Experimentally, BaS (Fm-3m) has a formation enthalpy of -464 kJ/mol (298 K).
Task: estimate the HSE result for rock salt barium sulphide.
Answer: energy of formation -2.31 eV/atom

Experimentally, CuTlSe2 (I-42d) has a formation enthalpy of -97.2 kJ/mol (298 K, EMF).
Q: What does r²SCAN give for chalcopyrite CuTlSe2?
A: The energy of formation is -0.30 eV/atom.

Task: estimate the vdW-DF-cx result for CrB-type niobium monoboride.
Answer: energy of formation -0.84 eV/atom

Q: What does r²SCAN give for K2CeP2O8 (space group I4_1/amd, tetragonal)?
A: The energy of formation is -2.79 eV/atom.

Q: What does PBE+D3 give for olivine-type cadmium orthogermanate (space group Pnma, orthorhombic)?
A: The energy of formation is -1.40 eV/atom.

Task: estimate the r2SCAN+D3 result for thenardite-type cadmium orthosilicate.
Answer: energy of formation -2.10 eV/atom

Task: estimate the r2SCAN+D4 result for L12 LaPd3 (space group Pm-3m).
Answer: energy of formation -0.82 eV/atom

In the lab, Ni3Nb (Pmmn) shows a formation enthalpy of -0.3296 eV/atom (powder, calorimetry).
Q: What does r2SCAN0 give for D0a Ni3Nb?
A: The energy of formation is -0.08 eV/atom.

Task: estimate the PBE+D3 result for MnPS3 (manganese phosphorus trisulfide) (space group C2/m, monoclinic) (remark: D3 may have made this false).
Answer: energy of formation -0.47 eV/atom

In experiments on TiCo2Si (Fm-3m), the formation enthalpy is -245.6 kJ/mol (powder, 298 K, high-temperature direct synthesis calorimetry).
Task: estimate the r2SCAN+D3 result for TiCo2Si (space group Fm-3m, cubic).
Answer: energy of formation -0.73 eV/atom

As measured, Ni4B3 (Pnma) has a formation enthalpy of -179.1 kJ/mol (orthorhombic, 298 K).
Task: estimate the r2SCAN+D4 result for o-Ni4B3.
Answer: energy of formation -0.31 eV/atom

Experiment gives TiB2 (P6/mmm) a formation enthalpy of -72 kcal/mol (298 K).
Q: What does HSEsol give for AlB2-type TiB2 (space group P6/mmm)?
A: The energy of formation is -1.20 eV/atom.